TPSS predicts that WC-type niobium(III) nitride (under uniaxial strain of +1% in the [0001] direction) has a density of states within about 0.2 eV of the Fermi level of 0.099 states/eV per atom.
PBE gives Al2Mg3N4 (space group C2/c) (under uniaxial strain of -3% in the [001] direction) a longest distance from Al to its first shell of neighbours of 1.952 Å and a mean transverse strain of 0.814 %.
PET-OMat-S (machine-learned potential) predicts that Al3InNi4 (space group Im-3m) has a longitudinal speed of sound in a polycrystal of 5.769 km/s, a transverse speed of sound in a polycrystal of 2.973 km/s and an elastic Debye temperature of 421.7 K.
PET-OMat-S (machine-learned potential) predicts that Co2Cu (space group P-3m1) (-1.5% isotropic strain within the (0001) plane) has an energy relative to the unstrained cell of 6.357 meV/atom and a mean in-plane stress, positive in tension of -6.260 GPa.
HSE06@PBE gives Ge3Se2SnTe2 (space group Pm) (-1% isotropic strain within the (001) plane) a calculated smallest direct gap of 0.770 eV.
PET-OMat-S (machine-learned potential) predicts that CoNi6PtSi8 (space group Pm) has a shear modulus (Hill average) of 66.76 GPa and a Young's modulus (Hill average) of 177.1 GPa.
PBEsol+D3(BJ) gives AgGaSeTe (space group Cm) a calculated band gap of 0.0 eV.
PET-MAD-S 1.6 (machine-learned potential) gives As3Mg2PPb2 (space group R3m) an elastic constant C44 of 18.15 GPa.
PBE predicts that 4H-carborundum (-1.5% isotropic strain within the (0001) plane) has a volume of 10 Å³ per atom. As measured, unstrained SiC (R3m) has a volume of 10.35 Å³/atom (diffraction).
r2SCAN predicts that WTe2 (space group Pa-3) has a density of states within about 0.4 eV of the Fermi level of 1.211 states/eV per atom.
HSE06@PBE predicts that layered α-lithium aluminium oxide ((0001) in-plane biaxial strain of +1%, no out-of-plane cell relaxation) has a calculated band gap of 8.0 eV.
PBE+U gives Gd2FeRh5C2 (space group P4/mbm) a formation energy of -0.2 eV per atom.
LDA gives CdMg2O5Zn2 (space group R3m) (+0.75% isotropic strain within the (10-10) plane) a mean electron effective mass of 0.17 electron masses.
optB88-vdW predicts that Ga2O5Ti (space group C2/c) has a mean electron effective mass of 1.16 electron masses.
PBEsol predicts that CdMgSc2V2 (space group Cmmm) (+2.4% isotropic strain within the (001) plane) has a calculated band gap of 0.0 eV.
HSEsol predicts that O6Pb2SnTi (space group P4mm) (-1% isotropic strain within the (001) plane) has a calculated band gap of 3.4 eV.